Computed values

Compound, Symmetry, System, Method, Remark, Result, measured
tetragonal USbTe, P4/nmm, "neutral Sb-site vacancy, 24-atom cell", PBEsol, doubtful, net spin magnetisation per cell 21.01 μ_B, -
tetragonal ordered Cs1.5K0.5S, P-4m2, -, BEEF-vdW, -, computed band gap E_g 1.72 eV, -
orthorhombic cadmium diphosphide, Pna21, "P-site Zn (site 2 of 2), 1 in 16", r2SCAN, -, lattice parameter along the a axis 9.905 Å; b 5.445 Å; cell parameter along the c axis 5.241 Å; average distance from the impurity site to the 2 nearest atoms 2.258 Å; ΔV/V (per-atom volumes) 0.492 %, -
orthorhombic NbWMo2, Immm, "(010) surface, 9.0 Å film", PBEsol+DMFT, -, computed band gap E_g 0.00 eV, -
beta-MoSi2, P6222, "Te substituting for Si, 1 in 18", TASK, -, computed E_LUMO − E_HOMO 0.000 eV, -
hexagonal HfPdNiAl, P63mc, -, HSE06, doubtful: it includes the strain energy of another functional's geometry, ΔE_f -0.79 eV/atom, -
Mg2ZnN2, C2/m, "neutral Mg-on-Zn antisite, 40-atom cell, from the pure elements", LDA, doubtful: it includes the strain energy of another functional's geometry, E_form -0.74 eV, -
cubic Ir7Zn, Fm-3m, "neutral Ir-site vacancy (next to 12 Ir), 32-atom cell, Zn-rich", r2SCAN+SOC, doubtful, E_form 2.66 eV, -
monoclinic ZnGePAs, Cc, "(010) surface, 15.7 Å film", r2SCAN, -, ionization potential (IP) 5.32 eV, -
tetragonal ScZrS, P4/nmm, "neutral Sc-on-S antisite defect, 24-atom cell, from the pure elements", TM, doubtful: it includes the strain energy of another functional's geometry, E_form 5.23 eV, -
hexagonal magnesium boron nitride, P63/mmc, "Mg-site W (3-fold site), 1 in 24", BEEF-vdW, doubtful: it includes the strain energy of another functional's geometry, ΔE_sub 4.96 eV, -
rhombohedral Pt2AgCu4, R3m, "(11-20) surface, 6.7 Å film", HSE06, doubtful: it includes the strain energy of another functional's geometry, surface energy σ 1.58 J/m², -
cassiterite (tin dioxide), -, "Sn-site Be, 1 in 8", DD-r2SCANH, -, computed largest energy gap near the Fermi level 3.158 eV; computed E_LUMO − E_HOMO 0.000 eV, "undoped SnO2 (tetragonal, P42/mnm): band gap = 3.6 eV"
Cs3Rb2I5, C2/m, "(100) surface, 22.9 Å film", mBEEF, -, conduction band minimum below the vacuum level 1.75 eV, -
Ag3PSe4, Pmn21, "Au substituting for Ag (site 2 of 2), 1 in 12", MGGAC, -, computed largest energy gap near the Fermi level 1.487 eV; computed E_LUMO − E_HOMO 1.487 eV, -
W3MoS2Se6, P-6m2, "neutral Mo interstitial, 36-atom cell", TASK, "doubtful: the moment doesn't fit the electron count, so bands are partly filled on this k-mesh", net spin magnetisation per cell 1.46 μ_B; largest on-site spin moment 0.717 μ_B, -
orthorhombic La3SiC2O9F3, Amm2, -, HSE06, doubtful: it includes the strain energy of another functional's geometry, alloy formation enthalpy from the P-62m parent compounds LaCO3F and LaSiO3F 11.51 meV atom⁻¹, -
monoclinic ordered Sn0.25Ge0.75, C2, "neutral Ge-site vacancy (site 5 of 5), 36-atom cell", mBEEF, -, N(E) within ~0.4 eV of E_F 0.191 states/eV per atom, -
Fe2Co3, -, "(0001) film, about 10 Å thick ({111} on the underlying cubic axes), with Ni for the outermost Fe", BEEF-vdW, -, net magnetic moment μ 1.29 μB/atom, -
monoclinic IrCo3Te8, C2/m, "sheet, 2 layers", rVV10, -, N(E) within ~0.2 eV of E_F 0.621 states/eV per atom, -
tetragonal gold(I) chloride, I41/amd, "Cl-site I, 6.25% I", evGW0@r2SCAN, -, computed largest energy gap near the Fermi level 3.727 eV; computed E_LUMO − E_HOMO 3.727 eV, -
monoclinic In3GaAl3P7, Cm, "neutral P-site vacancy (site 7 of 7), 42-atom cell", SOGGA, "doubtful: the moment doesn't fit the electron count, so bands are partly filled on this k-mesh", net spin magnetisation per cell 0.625 μ_B; largest on-site spin moment 0.053 μ_B, -
hexagonal Nb4B2SnS, P-6m2, "neutral B-on-S antisite defect, 32-atom cell", BEEF-vdW, "doubtful: the average over energy may be far from the value at the Fermi level itself, and can even change the other way", N(E) within ~0.4 eV of E_F 0.410 states/eV per atom, -
orthorhombic ZrNb2C2, Immm, "(100) surface, 8.1 Å film", HSE06, -, N(E) within ~0.2 eV of E_F 0.424 states/eV per atom, -
tetragonal ordered Hg0.75Zn0.25Se, I-42m, "Hg-site Al (site 2 of 2), 1 in 12", HSE06, -, ΔE_sub -0.84 eV, -
RuZnO4, P2/c, "(001) surface, 10.0 Å film", PBEsol, -, N(E) within ~0.2 eV of E_F 0.632 states/eV per atom, -
tetragonal CrPd12Sn3, P4/mmm, "neutral Sn-on-Pd antisite defect (site 3 of 5), 32-atom cell, from the pure elements", PBEsol, -, E_form 1.23 eV, -
La4RuCu3, Pmm2, "Au substituting for Cu (next to 7 La and 2 Ru), 1 in 12", PBEsol, -, N(E) within ~0.4 eV of E_F 0.861 states/eV per atom, -
orthorhombic Ca2Pd2Ag, Immm, -, HSE12s+SOC, -, computed band gap E_g 0.00 eV, -
triclinic Y5CS5, P-1, "neutral Y-site vacancy (site 2 of 3), 33-atom cell", PBEsol, -, N(E) within ~0.4 eV of E_F 0.054 states/eV per atom, -
hexagonal Hf10In3Sb3, P-62m, "In-site Sn, 1 in 6", PBEsol, -, ΔE_sub -0.61 eV, -
orthorhombic TaIrSi, Pnma, -, PET-MAD-S 1.6 (machine-learned potential), -, cell volume per atom 14.6 Å³/atom, volume = 14.64 Å³/atom (diffraction)